InBi in I4/m by DFT-PBEsol → mean atomic volume 29.4 Å3/atom; vs experiment: InBi (P4/nmm): volume 29.88 Å³/atom (diffraction)
CrCo4Ga3 in P4/mmm, at 12 GPa by DFT-r2SCAN → mean atomic volume 11.0 Å3/atom
rhombohedral Sc₆MoO₁₂ in No. 148 by PET-OMat-S (machine-learned potential) → mean atomic volume 11.6 Å3/atom
Mg2ZrPbO6 in R3, +2% biaxial strain in the (0001) plane by MACE-MPA-0+D3(BJ) (machine-learned potential) → mean atomic volume 12.3 Å3/atom